DFT (r2SCAN) run on Mg₄IrPtSi₂ (P6̄m2, no. 187) finished: atomic volume = 16.7 Å³ per atom
DFT (r2SCAN) run on KNa2TlBrCl3 (Pm) finished: atomic volume = 28.0 Å³ per atom
OFR2 run on Pb₂AlTaO₆ (Fm3̄m, no. 225), (001)-plane biaxial strain: -2% finished: atomic volume = 11.8 Å³ per atom
r2SCAN+D3(BJ) run on cubic nitrogen dioxide (remark: doubtful) finished: atomic volume = 12.7 Å³ per atom [measured: volume = 12.94 Å³/atom (100 K, diffraction)]
DFT (r2SCAN) run on MgSe (R3m) finished: atomic volume = 26.3 Å³ per atom
PET-OMAD-S+D3(BJ) (machine-learned potential) run on Ba₂HfSe₄ (I4/mmm, no. 139), (001)-plane biaxial strain: +0.5% finished: atomic volume = 29.4 Å³ per atom
DFT-PBEsol run on CsRb5C2O6F2 (Pm) finished: atomic volume = 19.0 Å³ per atom
SevenNet-l3i5 (machine-learned potential) run on In3Ga3AlAs7 (R3m) finished: atomic volume = 26.3 Å³ per atom